First-principles data

- okayamalite (Ca₂B₂SiO₇), (100)-oriented surface, 3.5 Å film: HSEsol calculated minimum direct band gap 5.632 eV
- In₅Cl₃I₂ in C2/m, (100)-oriented surface, 19.0 Å film: DFT-HSE06 calculated minimum direct band gap 2.275 eV
- YSeF in P6₃/mmc, (112̄0)-oriented surface, 5.9 Å film: DFT-HSE06 calculated minimum direct band gap 3.141 eV
- delafossite ScAgO2 in R-3m: WC calculated minimum direct band gap 2.753 eV
- GaAsO₄ in C222₁: DFT-PBEsol calculated minimum direct band gap 3.365 eV
- Sr₂TiO₃F₂ in P4/nmm, (100)-oriented surface, 9.4 Å film: HSE12s calculated minimum direct band gap 5.146 eV
- MgCdS₂ in P4̄m2, (100)-oriented surface, 18.3 Å film: DFT-PBEsol calculated minimum direct band gap 2.018 eV
- LiSn3BiTe5, (11-20) film, about 9 Å thick (on the ordered crystal's own axes), with Ge for the outermost Sn: DFT-HSE06 calculated minimum direct band gap 0.903 eV
- Sr₃NBi in P6₃/mmc, (112̄0)-oriented surface, 10.9 Å film: HISS+SOC (remark: doubtful: the gap is so narrow that the bands may be crossed or inverted) calculated minimum direct band gap 0.100 eV [experimental value: bulk Sr3NBi (Pm-3m): band gap 0.89 eV (powder, diffuse reflectance)]
- Ge3Se2Te in P21/m, (010) surface, 10.1 Å film: vdW-DF2 calculated minimum direct band gap 0.681 eV
- KIrS₂ in P3̄m1: DFT-r2SCAN calculated minimum direct band gap 1.695 eV
- GaAl₂As₃ in P6₃mc, (101̄0)-oriented surface, 3.5 Å film: DFT-HSE06 calculated minimum direct band gap 2.916 eV
- NaLi₄NBr₂ in R3̄m: HSE12s calculated minimum direct band gap 2.579 eV, hole conductivity effective mass (directional harmonic mean) 1.092 m₀
- Mg2ZnN2 in C2/m: rev-vdW-DF2 calculated minimum direct band gap 0.738 eV
- In₂SeS in Imm2, two-dimensional structure, 1 layer: HSE06+D3(BJ) calculated minimum direct band gap 2.632 eV
- LaPdAs in P6₃/mmc, (112̄0)-oriented surface, 8.7 Å film: DFT-PBEsol (remark: doubtful: the gap is so narrow that the bands may be crossed or inverted) calculated minimum direct band gap 0.278 eV
- MgCu2Se2, (11-20) film, about 8 Å thick (on the ordered crystal's own axes), with Te for the outermost Se: HSE12 calculated minimum direct band gap 1.816 eV
- ScCuSe₂ in P3m1: r2SCAN+SOC calculated minimum direct band gap 1.390 eV
- MgY₂Te₄ in C2/m, (010)-oriented surface, 6.4 Å film: DFT-r2SCAN calculated minimum direct band gap 1.690 eV
- MgPb₄S₂Se₃ in R3m: HISS+SOC calculated minimum direct band gap 0.585 eV
- InAl2P2As in P63mc, (10-10) surface, 3.5 Å film: DFT-HSE06 calculated minimum direct band gap 2.665 eV
- ScSe2 in C2/m, (001) surface, 20.9 Å film: DFT-HSE06 calculated minimum direct band gap 1.894 eV
- Ba3MoO6 in C2/m, (010) surface, 6.0 Å film: HISS calculated minimum direct band gap 4.141 eV
- Th₂N₂Se in P3̄m1, (112̄0)-oriented surface, 4.0 Å film: r2SCAN+SOC calculated minimum direct band gap 1.753 eV
- K₂Na₂ThO₄ in C2/m: DFT-r2SCAN calculated minimum direct band gap 2.428 eV
- AcOH in F-43m, (110) surface, 6.2 Å film: DFT-HSE06 calculated minimum direct band gap 4.146 eV
- LiLa₂TaO₆ in R3̄, (112̄0)-oriented surface, 5.7 Å film: HISS+SOC calculated minimum direct band gap 5.800 eV
- SrAgBiSe₃ in P2₁/m, (010)-oriented surface, 4.2 Å film: DFT-HSE06 calculated minimum direct band gap 2.505 eV
- MgCd₂STe₂ in Cm, (010)-oriented surface, 4.4 Å film: DFT-HSE06 calculated minimum direct band gap 3.256 eV
- TaMoReS₆ in Cm, two-dimensional structure, 2 layers: HSE06+D3 calculated minimum direct band gap 1.729 eV
- SrMg₅P₄ in P3̄m1: DFT-HSE06 calculated minimum direct band gap 2.648 eV, hole conductivity effective mass (directional harmonic mean) 0.332 m₀
- SrGaAlSe₄ in P4/nbm, (101)-oriented surface, 9.6 Å film: DFT-HSE06 calculated minimum direct band gap 2.923 eV